Simulation summary

Formula; Symmetry; System; Functional; Result; observed
Mo2S2SeTe; P3m1; -2% biaxial strain in the (0001) plane; rev-vdW-DF2; mean electron mass 0.52 electron masses; -
ZnPtHfMg; P-42m; -; DFT-PBEsol; volume 16.7 Å³ per atom; -
Ni2Se3S; C2/m; biaxial ε_∥ = -0.75%, (010) plane; r2SCAN+D3(BJ); volume 17.0 Å³ per atom; -
SbGaO2S; P4mm; -; DFT-HSE06; "calculated smallest direct gap 3.480 eV; hole mass (harmonic mean over directions) 0.592 m_e"; -
Bi2MnSr; I-4m2; under an applied pressure of 1.5 GPa; DFT-r2SCAN; largest spin moment on one atom 4.092 μB; Bi2MnSr (I4/mmm): ordered moment = 3.75 μB (for Mn, at 10 K, by neutron diffraction, on a single crystal)
Sn2Cu2Ca; C2/m; -; HSEsol+SOC; density of states within about 0.2 eV of the Fermi level 0.298 states/eV per atom; -
Sn2Cu4Ba2SeS5Te2; P1; -; DFT-HSE06; calculated smallest direct gap 1.685 eV; -
Al3Fe2; P-3m1; in the Fe2Ga3 lattice; TASK; calculated band gap 0.00 eV; -
Na2CsSbSe4; I-42m; -; DFT-PBEsol; volume 32.9 Å³ per atom; -
Zr2MnCu; Immm; -; DFT-r2SCAN; longest distance from Cu to its first shell of neighbours 3.223 Å; -
CdCa2O3; P-3m1; -; DFT-PBEsol; "elastic constant C33 201.9 GPa; elastic constant C44 58.35 GPa; Poisson's ratio (Hill average) 0.283; longitudinal speed of sound in a polycrystal 6.466 km/s; transverse speed of sound in a polycrystal 3.557 km/s; elastic Debye temperature 497.4 K"; -
Ru2La3Ge3; C2/m; biaxial ε_∥ = +2%, (010) plane; DFT-HSE06; volume 24.5 Å³ per atom; -